| formula | space group | observed | theory | heat of formation [eV atom⁻¹] |
|---|---|---|---|---|
| MnAl4 | Im-3m | MnAl4 (P63/mmc): formation enthalpy -108.4 kJ/mol | PET-OMat-S (machine-learned potential) | -0.12 |